Simulation summary

formula; symmetry; case; experimental value; theory; result
Rb3Ag; P21/m; -; -; r2SCAN meta-GGA; magnetic moment 0.00 μ_B/atom
tetragonal Fe3Al2Si3 (iron aluminum silicide); #118; -; -; r2SCAN meta-GGA; magnetic moment 0.00 μ_B/atom
cubic perovskite BaZrO3; -; -; volume 14.73 Å³/atom (diffraction); HSE06 hybrid DFT; mean atomic volume 14.7 Å3/atom
spinel CoRh2O4; -; element: O, hole: whole; -; r²SCAN+U, with a whole hole; "O K-edge position E_0 (first inflection, r2SCAN+U) 531.0 eV; energy of the first peak in the r2SCAN+U O K-edge XANES 531.5 eV; absorption cross section at the first peak of the O K edge (r2SCAN+U) 1.808 Mb; r2SCAN+U energy of the oxygen K-edge absorption maximum 531.5 eV"